{"formula": "TaTi2C", "sg": "Cmmm, #65", "xc": "PET-OMat-S (machine-learned potential)", "cell volume per atom [Å³ per atom]": 14.5}
{"formula": "hcp cobalt", "case": "-2.4% [1-100] uniaxial strain", "xc": "HSE06", "calculated energy gap [eV]": 0.00, "measured": "unstrained Co (P63/mmc): band gap 0 eV (a metal, no gap)"}
{"formula": "CaLiSb2", "sg": "I4/mmm, #139", "xc": "PET-OMAD-S (machine-learned potential)", "remark": "doubtful: it relaxed to a cell whose proportions differ from the given one's by over 8%", "elastic modulus C11 [GPa]": 39.86, "elastic modulus C12 [GPa]": 68.71, "elastic modulus C13 [GPa]": 29.03, "elastic modulus C33 [GPa]": 26.05, "elastic modulus C44 [GPa]": 20.14}
{"formula": "Na2NiSnO4", "sg": "P2/m, #10", "case": "moments aligned ↑↑↓", "xc": "PBEsol+U", "net magnetic moment μ [μB/atom]": 0.08}
{"formula": "Fe3GaC2", "sg": "P63/mmc, #194", "xc": "r2SCAN", "cell volume per atom [Å³ per atom]": 9.9}
{"formula": "ZnCdHg3S2Te3", "sg": "Pm, #6", "case": "+1% biaxial strain parallel to (001)", "xc": "SOGGA", "strain energy [meV per atom]": 1.362, "average in-plane stress (tensile positive) [GPa]": 0.814}
{"formula": "C6H16Al2Cl4N2", "sg": "P-1, #2", "case": "at 1.5 GPa", "xc": "r²SCAN+D3(BJ)", "remark": "without LO-TO splitting", "highest Γ-point phonon frequency [cm^-1]": 3154}
{"formula": "Sn2Cu5S7", "sg": "C2", "case": "+1.2% biaxial strain in the (100) plane", "xc": "r2SCAN", "cell parameter a [Å]": 11.90, "lattice parameter b [Å]": 5.454, "cell length c [Å]": 8.603, "volumetric mass density [g/cm3]": 4.694, "⟨d_NN⟩ [Å]": 2.311, "smallest first-neighbour distance of copper [Å]": 2.283, "measured": "Sn2Cu5S7 (C2): a = 12.058, b = 5.406, c = 8.503 Å (293 K, synchrotron powder diffraction, on the paper's own axes)"}
{"formula": "niobium metal", "sg": "Im-3m, #229", "case": "+0.8% biaxial strain parallel to (110)", "xc": "rev-vdW-DF2", "cell volume per atom [Å³ per atom]": 18.1, "measured": "unstrained Nb (Im-3m): volume 18.07 Å³/atom (diffraction)"}
{"formula": "technetium hexafluoride", "sg": "R-3, #148", "xc": "LDA", "cell volume per atom [Å³ per atom]": 11.8}
{"formula": "Sr4GeTeSe4", "sg": "I4/m, #87", "xc": "r2SCAN", "cell volume per atom [Å³ per atom]": 30.6}
{"formula": "cobalt niobate", "sg": "P42/mnm, #136", "xc": "TASK", "largest local magnetic moment (spin contribution) [μ_B]": 2.743}
{"formula": "Mg3HgS4", "sg": "Pmm2, #25", "xc": "PET-OMat-S (machine-learned potential)", "enthalpy of formation [eV/atom]": -1.09}
{"formula": "BeO", "sg": "P42/mnm", "case": "-3% uniaxial strain along [100]", "xc": "PBEsol", "calculated energy gap [eV]": 7.18, "measured": "unstrained BeO (wurtzite, P63mc): band gap 10.6 eV"}
{"formula": "C9H9ClO3", "sg": "P21, #4", "case": "at 2 GPa", "xc": "r²SCAN+D3(BJ)", "remark": "without LO-TO splitting", "highest Γ-point phonon frequency [cm^-1]": 3250}
{"formula": "BaCo2Ge", "sg": "P63/mmc, #194", "xc": "SevenNet-l3i5 (machine-learned potential)", "cell volume per atom [Å³ per atom]": 20.8}
{"formula": "C10H24P2O4", "sg": "C2/m", "xc": "r²SCAN+D3(BJ)", "remark": "doubtful: the cell isn't fully relaxed", "cell volume per atom [Å³ per atom]": 9.3}
{"formula": "Au6Mn5", "sg": "Immm, #71", "case": "at 4 GPa", "xc": "r2SCAN", "near-Fermi-level density of states (DOS, window half-width ≈ 0.4 eV) [states/eV per atom]": 0.402, "spin polarisation of the electronic states near the Fermi level [%]": 1.05, "largest local magnetic moment (spin contribution) [μ_B]": 4.061}
{"formula": "LaCo", "sg": "P63/mmc", "case": "-1% biaxial strain in the (0001) plane", "xc": "PBEsol", "orbital part of the moment on the most strongly magnetic element [μ_B]": 0.028, "strain energy [meV per atom]": 1.982, "average in-plane stress (tensile positive) [GPa]": -1.246}
{"formula": "Fe3Ir3Co8", "sg": "Cmmm, #65", "xc": "r2SCAN", "near-Fermi-level density of states (DOS, window half-width ≈ 0.4 eV) [states/eV per atom]": 0.733, "spin polarisation of the electronic states near the Fermi level [%]": -47.04, "largest local magnetic moment (spin contribution) [μ_B]": 3.124}
{"formula": "LaMnSiN", "sg": "P4/nmm", "case": "-3.6% uniaxial strain along [001], other dimensions held", "xc": "LDA", "near-Fermi-level density of states (DOS, window half-width ≈ 0.2 eV) [states/eV per atom]": 0.420, "spin polarisation of the electronic states near the Fermi level [%]": 30.19, "largest local magnetic moment (spin contribution) [μ_B]": 1.168, "MAE per atom (> 0 for easy axis) [meV per atom]": 0.037, "magnetocrystalline anisotropy constant K (K > 0 for an easy axis) [MJ/m³]": 0.411, "orbital part of the moment on the most strongly magnetic element [μ_B]": 0.038}
{"formula": "InGaMgO4", "sg": "R3m, #160", "case": "+0.8% biaxial strain parallel to (0001)", "xc": "optB88-vdW", "cell volume per atom [Å³ per atom]": 12.3}
{"formula": "FeCo7", "sg": "Fm-3m", "case": "-1% biaxial strain in the (001) plane", "xc": "CHGNet 0.3.0 (machine-learned potential)", "cell volume per atom [Å³ per atom]": 10.8}
{"formula": "HfTaC2", "sg": "R-3m, #166", "case": "-3% biaxial strain parallel to (10-10)", "xc": "PET-OMat-S (machine-learned potential)", "cell volume per atom [Å³ per atom]": 11.3}